cubic GdRh (Pm-3m) | BEEF-vdW | longitudinal sound velocity 3.70 km/s | shear wave velocity 1.74 km/s | Debye characteristic temperature 210 K [experimental value: Debye temperature 198 K (CsCl type, polycrystal, calorimetric, heat pulse calorimetry)]
hexagonal SmPd2Al3 (P6/mmm) | vdW-DF-cx | longitudinal sound velocity 5.44 km/s | shear wave velocity 3.05 km/s | Debye characteristic temperature 387 K
hexagonal CeCo3B2 (P6/mmm) | r2SCAN | longitudinal sound velocity 6.58 km/s | shear wave velocity 3.83 km/s | Debye characteristic temperature 568 K [experimental value: Debye temperature 278 K (calorimetric, specific heat)]
B2 TiFe | RPBE | longitudinal sound velocity 6.89 km/s | shear wave velocity 3.84 km/s | Debye characteristic temperature 534 K [experimental value: Debye temperature 529 K (CsCl type, Mossbauer lattice temperature from 78-295 K slope, bare Fe atom mass assumed, 57Fe Mossbauer recoil-free fraction)]
monoclinic NaV2O4 (C2/c) | LDA | longitudinal sound velocity 6.40 km/s | shear wave velocity 3.37 km/s | Debye characteristic temperature 482 K
PtHg2 (P4/mmm) | PBE+D3 | longitudinal sound velocity 3.07 km/s | shear wave velocity 1.43 km/s | Debye characteristic temperature 167 K [experimental value: Debye temperature 167 K (tetragonal, from two-phase Hg63Pt37 sample, Mössbauer recoil-free fraction)]
marcasite-type FeSe2 | RPBE | longitudinal sound velocity 5.70 km/s | shear wave velocity 3.55 km/s | Debye characteristic temperature 450 K [experimental value: Debye temperature 366 K (calorimetric, near 0 K, from T^3 law)]
tetragonal Na2Ti2As2O (I4/mmm) | optB86b-vdW | longitudinal sound velocity 5.19 km/s | shear wave velocity 2.77 km/s | Debye characteristic temperature 349 K
Y2Fe14B (P42/mnm) | PBE | longitudinal sound velocity 5.76 km/s | shear wave velocity 3.19 km/s | Debye characteristic temperature 446 K [experimental value: Debye temperature 429 K (298 K)]
orthorhombic Ca2CuO3 (Immm) | vdW-DF-cx | longitudinal sound velocity 7.02 km/s | shear wave velocity 3.99 km/s | Debye characteristic temperature 562 K [experimental value: Debye temperature 513 K (polycrystal, calorimetric, heat capacity fit)]
zinc blende InP (F-43m) | BEEF-vdW | longitudinal sound velocity 4.66 km/s | shear wave velocity 2.59 km/s | Debye characteristic temperature 285 K [experimental value: longitudinal speed of sound 5.13 km/s (zincblende, 300 K), transverse speed of sound 3.1 km/s, Debye temperature 420 K (cubic, 300 K)]
filled skutterudite LaFe4Sb12 | r2SCAN | longitudinal sound velocity 4.46 km/s | shear wave velocity 2.83 km/s | Debye characteristic temperature 325 K [experimental value: longitudinal speed of sound 4.6 km/s (skutterudite, 298 K, 99% dense), transverse speed of sound 2.71 km/s (skutterudite, 298 K, 99% dense), Debye temperature 331 K (filled skutterudite, 298 K, diffraction, framework atoms (Fe, Sb) only, Debye model applied to room-temperature Uiso, atomic displacement parameters)]
rock salt KF | r2SCAN+D4 | longitudinal sound velocity 4.85 km/s | shear wave velocity 2.67 km/s | Debye characteristic temperature 326 K [experimental value: longitudinal speed of sound 4.63 km/s (NaCl structure, polycrystal, derived from elastic constants and density, VRH average), transverse speed of sound 2.587 km/s (298 K), Debye temperature 336 K (measured at about half the Debye temperature)]
C15 ZrZn2 (Fd-3m) | rVV10 | longitudinal sound velocity 5.04 km/s | shear wave velocity 2.85 km/s | Debye characteristic temperature 367 K [experimental value: Debye temperature 340 K (single crystal, calorimetric, T^3 term of the specific heat below 7 K)]
altaite (PbTe) | vdW-DF2 | longitudinal sound velocity 2.90 km/s | shear wave velocity 1.69 km/s | Debye characteristic temperature 159 K [experimental value: longitudinal speed of sound 2910 m/s (300 K, ultrasonic pulse-echo), transverse speed of sound 1610 m/s (300 K, ultrasonic pulse-echo), Debye temperature 125 K (cubic, single crystal)]
ThCr2Si2-type BaPd2As2 (I4/mmm) | r2SCAN+rVV10 | longitudinal sound velocity 4.07 km/s | shear wave velocity 2.19 km/s | Debye characteristic temperature 262 K [experimental value: BaPd2As2 (ThCr2Si2-type tetragonal, I4/mmm): Debye temperature 144 K (single crystal, calorimetric, specific heat)]